Calculated properties

Crystal; Space group; System; observed; Theory; Remark; Highest Γ-point phonon frequency [cm^-1]
Ga5P4Sb; Imm2; +1% biaxial strain in the (100) plane; -; GFN1-xTB (tight binding); without LO-TO splitting; 326
Sb3Se2; R-3m; -; -; PET-OMat-S (machine-learned potential); without LO-TO splitting; 181
GeSb2Te4; R3m; +2% biaxial strain in the (0001) plane; GeSb2Te4 (alloy, R-3m): highest zone-centre phonon = 172.5 cm⁻¹ (film, Raman scattering at 633 nm); LDA; without LO-TO splitting; 176
NaAlI4; I-4; on the lattice of CuAlI4; -; PET-OMAD-S+D3(BJ) (machine-learned potential); without LO-TO splitting; 349
MoW2VSi8; Cmmm, No. 65; -; -; GGA-PBEsol; without LO-TO splitting; 441
BiTeF; P3m1, No. 156; -; -; rVV10; without LO-TO splitting; 165
Ta2SrO6; C2/m, No. 12; under +2.4% shear between [100] and [010]; -; r²SCAN; without LO-TO splitting; 859
NbTa2MoC4; Pmmm, No. 47; -; -; GGA-PBEsol; without LO-TO splitting; 697
Heusler ScCu2In; Fm-3m; -; -; HSE; without LO-TO splitting; 233
TaNbV4; F-43m; -; -; GGA-PBEsol; without LO-TO splitting; 366
SnGa2Ni2; P-3m1, No. 164; (0001) in-plane biaxial strain of -3%; -; GGA-PBEsol; without LO-TO splitting; 251
YNaSSe; R3m, No. 160; -; -; r²SCAN; without LO-TO splitting; 262
Zn3CdCa2Se6; P3m1, No. 156; -; -; r²SCAN; without LO-TO splitting; 285
In2Ag3I5; C2/m, No. 12; -; -; PET-MAD-S 1.6 (machine-learned potential); without LO-TO splitting; 142
Ag3Pt; Pm-3m, No. 221; pressurized to 2 GPa; -; vdW-DF2; without LO-TO splitting; 160
CoMo2Ta3; P4/mmm, No. 123; -; -; r²SCAN; without LO-TO splitting; 247
WC-type NbN; P-6m2; -3% uniaxial strain along [11-20]; -; r²SCAN; without LO-TO splitting; 547
ZnMg3Se4; Amm2, No. 38; -; -; r²SCAN; without LO-TO splitting; 325
Pt8Co; I4/mmm, No. 139; (001) in-plane biaxial strain of +1.5%; -; r²SCAN; without LO-TO splitting; 181
Cd2RbBO3Br2; R32, No. 155; at the lattice parameters of RbZn2BO3Br2; -; r²SCAN; without LO-TO splitting; 1320
MgCdSe2; P4/mmm, No. 123; -; -; HSE; without LO-TO splitting; 172
AlInCdO4; Imma, No. 74; -; -; r²SCAN; without LO-TO splitting; 672
LuCaS2; R-3m, No. 166; -; -; GGA-PBEsol; without LO-TO splitting; 300
AlBP2; R3m, No. 160; +1% [0001] uniaxial strain; -; PET-OMat-S (machine-learned potential); without LO-TO splitting; 692